{"compound": "Mg2CdZn2O5", "space_group": "R3m", "system": "-1.5% uniaxial strain along [0001]", "method": "PBEsol", "volume [Å3/atom]": 12.6}
{"compound": "cubic LiMn2Te4", "space_group": "Fd-3m", "system": "FM", "method": "PBE", "cell parameter a [Å]": 11.48, "crystallographic density Dx [g/cm3]": 5.513, "average distance from each atom to its closest neighbor [Å]": 2.709}
{"compound": "Cu", "space_group": "Fm-3m", "method": "r2SCAN", "C44 [GPa]": 89.92, "polycrystalline Poisson's ratio ν (Hill average)": 0.342, "longitudinal acoustic velocity (polycrystalline average) [km/s]": 5.080, "transverse wave speed cT in a polycrystalline solid [km/s]": 2.487, "Debye temperature from elastic constants [K]": 368.7, "lab value": "C44 = 75.4 GPa (single crystal, 298 K, adiabatic), Poisson's ratio = 0.34 (fcc, 298 K), longitudinal speed of sound = 4760 m/s (fcc), transverse speed of sound = 2325 m/s, or 2.325 km/s (fcc), Debye temperature = 315 K (3-layer polytype, calorimetric, fitted where Cm = half of 3R)"}
{"compound": "trigonal ordered In0.75Ga0.25Se", "space_group": "P3m1", "system": "uniaxial [11-20] strain of +2%", "method": "PBE+D3(BJ)", "strain energy [meV atom⁻¹]": 1.945, "longitudinal stress in uniaxial tension (+) or compression (−) [GPa]": 1.118}
{"compound": "SbSI", "space_group": "Pnma", "method": "PBE+D3(BJ)", "cell parameter a [Å]": 8.433, "unit cell dimension b [Å]": 4.056, "c [Å]": 10.10, "crystallographic density Dx [g/cm3]": 5.395, "average distance from each atom to its closest neighbor [Å]": 2.711, "shortest bond length from Sb to its first coordination sphere [Å]": 2.507, "lab value": "a = 8.533, b = 4.104, c = 10.142 Å (powder, 300 K, synchrotron XRD, on the paper's own axes), density = 5.33 g/cm³ (308 K, X-ray)"}
{"compound": "trigonal CdMnTe2", "space_group": "P3m1", "system": "using the CdZnTe2 cell parameters", "method": "PW91", "magnetic moment per atom [Bohr magnetons per atom]": 1.25}
{"compound": "CdI2-type hafnium(IV) sulfide", "method": "LDA", "calculated band gap [eV]": 0.60, "lab value": "band gap = 2.01 eV (CdI2-type layered hexagonal, single crystal, 300 K, optical absorption)"}
{"compound": "indium(II) selenide (InSe)", "system": "nanosheet", "method": "PBE+D3(BJ)", "conduction band minimum below the vacuum level [eV]": 4.50}